Computed values

With DFT-LDA, we obtain for CuAu-type NbIr (-1% uniaxial strain along [001]) a reflectance at 589 nm of 59.45 %, a refractive index at 589 nm of 4.810, an extinction coefficient at 589 nm of 3.701, a refractive index at 193 nm of 1.189 and an extinction coefficient at 193 nm of 2.717.

Calculations on Ta2O5 in C2/m (+2.4% uniaxial strain along [001]) with DFT (PBEsol) yield a hole mass (harmonic mean over directions) of 1.265 m_e, an energy relative to the unstrained cell of 0.051 meV/atom and a uniaxial stress, positive in tension of 0.217 GPa.

Calculations on Na3Ba3As2Bi in P-62m, #189 (at 1.5 GPa) with HSE06 hybrid DFT yield a lattice constant a of 8.129 Å, a lattice constant c of 4.835 Å, a density of 5.040 g/cm³, a mean distance to the nearest neighbour of 3.211 Å, a shortest distance from Bi to its first shell of neighbours of 3.165 Å and a longest distance from Bi to its first shell of neighbours of 3.513 Å.

Calculations on yttrium cobalt germanide (YCo2Ge2) in I4/mmm, #139 with DFT (PBEsol) yield a volume of 15.2 Å³/atom.

Calculations on CdHg5S2Te4 in P3m1, #156 with Stillinger-Weber (force field) yield a bulk modulus of 49 GPa.

In the lab, Sr3CuPtO6 (C2/c) shows a volume of 13.75 Å³/atom (diffraction). With DFT (PBEsol), we obtain for Sr3CuPtO6 in C2/c a volume of 13.6 Å³/atom.

Calculations on intermetallic Pd12AuPb3 in P4/mmm, #123 with r2SCAN meta-GGA yield a density of states within about 0.4 eV of the Fermi level of 0.694 states/eV per atom.

With DFT (PBEsol), we obtain for strontium lead oxide (Sr4PbO5) in I4/mmm, #139 a formation energy of -2.48 eV/atom.

Calculations on SiGe4C3 in I-42m, #121 (+4.5% biaxial strain in the (100) plane) with HSEsol yield a calculated band gap of 0.77 eV.

With DFT (PBEsol), we obtain for ScBiO3 in P-1 an electron effective mass of 2.03 m_e.

Calculations on Tl2GeBr3Cl2I in Cm with DD-r2SCANH yield a calculated band gap of 1.78 eV.

With PET-OMat-S (machine-learned potential), we obtain for CoPt2Cu2 in P-3m1 (-1.2% uniaxial strain along [0001]) an energy relative to the unstrained cell of 1.574 meV/atom and a uniaxial stress, positive in tension of -3.120 GPa.

Calculations on NaAuH2S2 in Pm, #6 with PBE0 yield a calculated smallest direct gap of 2.850 eV.

Calculations on lanthanum yttrium indium selenide (LaY2In3Se6) in C2/c, #15 with HSE06 hybrid DFT yield a formation energy of -1.50 eV/atom.

With DFT-LDA, we obtain for InAl3P3N in Pmm2 a formation energy of -0.57 eV/atom.

Calculations on tungsten molybdenum silicide (W3MoSi8) in Cmmm, #65 (+3.6% biaxial strain in the (010) plane) with DFT (PBEsol) yield a calculated band gap of 0.00 eV.